First-principles data

## CdHg2SeTe2 in P3m1, no. 156
HSEsol results
calculated energy separation between the highest filled and lowest empty states: 0.040 eV

## rock salt MgS in Fm-3m, no. 225
GGA-PBEsol results
calculated band-gap energy: 2.57 eV

## TiGeO4 in I41/a, no. 88, point defect Ti_{Ge}^0, 24-atom cell, from the pure elements
GGA-PBEsol results
E_f: -4.06 eV

## MgZn2-type HfAl2
GGA-PBE results
formation enthalpy: -0.45 eV atom⁻¹

## WN2 in P63/mmc, no. 194
GGA-PBEsol results
volume per atom: 9.4 A^3/atom
observed: WN2 (R-3m): volume 13.18 Å³/atom (diffraction)

## ordered Mg0.75Zn0.25O in R-3m, no. 166, point defect v_{Zn}^0, 32-atom cell
GGA-PBEsol results
net spin magnetization integrated over the cell: 2 Bohr magnetons
largest atomic spin magnetic moment: 0.201 Bohr magnetons

## HfZrTiN3 in Imm2, neutral Hf vacancy, 30-atom cell
r²SCAN results
average DOS within approximately ±0.4 eV of the Fermi level: 0.263 states/eV per atom

## famatinite (Cu3SbS4)
SCAN results
average DOS within approximately ±0.4 eV of the Fermi level: 0.254 states/eV per atom

## Sc2In in P63/mmc, no. 194
GGA-PBE results
volume per atom: 23.1 A^3/atom

## (10-10) MgZn2-type ZrRe2 surface, 9.2 Å film
GGA-PBE results
average DOS within approximately ±0.2 eV of the Fermi level: 1.003 states/eV per atom

## RuCoSi2, (001) surface slab, about 9 Å thick
LDA results
WF: 4.79 eV

## GaAlNP in P3m1, neutral N interstitial, 36-atom cell
GGA-PBEsol results
max. displacement of host atoms: 1.236 Å

## In4Ga2P3As3 in P1, no. 1, point defect As_{Ga}^0 (next to 1 As and 3 P), 24-atom cell, from the pure elements
GGA-PBE results
remark: doubtful
E_f: 1.72 eV

## Bi2O2Se in I4/mmm, (101) surface, 11.1 Å film
PBEsol+D3 results
calculated band-gap energy: 1.27 eV

## In2Al5P6As in Cm, no. 8, point defect v_{Al}^0 (site 5 of 5), 42-atom cell
GGA-PBEsol results
remark: doubtful: the moment doesn't fit the electron count, so bands are partly filled on this k-mesh
net spin magnetization integrated over the cell: 0.875 Bohr magnetons
largest atomic spin magnetic moment: 0.037 Bohr magnetons

## (11-20) GdAgS2 surface in R3m, no. 160, 4.4 Å film
GGA-PBE results
average nearest-neighbor distance ⟨dNN⟩: 2.495 Å
extent of the slab's atomic coordinates along the surface normal: 2.868 Å
shortest nearest-neighbor distance: 2.421 Å

## ordered Cs0.25K0.75Cl in R-3m, no. 166
GGA-PBE results
volume per atom: 34.9 A^3/atom

## InGaO3 in R32
GGA-PBE results
lattice parameter a: 5.338 Å
unit-cell parameter c: 14.11 Å
volumetric mass density: 6.656 g cm⁻³
average nearest-neighbor distance ⟨dNN⟩: 2.054 Å
mean bond length at the Ga site for 6-fold coordination: 2.052 Å

## (11-20) rhombohedral Sb surface in R-3m, no. 166, 4.4 Å film
MACE-MPA-0 (machine-learned potential) results
surface formation energy: 0.26 J/m2

## IrO2, (001) surface slab, about 10 Å thick
GGA-PBE results
calculated band-gap energy: 0.00 eV

## PtSi2C2Sn in Imm2, (010) surface, 9.7 Å film
GGA-PBE results
average DOS within approximately ±0.2 eV of the Fermi level: 0.145 states/eV per atom

## (11-20) SrCd2Sb2 surface in P-3m1, no. 164, 9.6 Å film
GGA-PBE results
calculated minimum direct band gap: 0.632 eV

## ilmenite-type ZnTiO3 in R-3, (0001) surface, 9.2 Å film
GGA-PBEsol results
EA: 3.36 eV

## RbLi2H3 in P-3m1, no. 164
GGA-PBE results
lattice parameter a: 3.333 Å
unit-cell parameter c: 8.412 Å
volumetric mass density: 2.100 g cm⁻³
average nearest-neighbor distance ⟨dNN⟩: 2.313 Å
shortest nearest-neighbor distance: 2.222 Å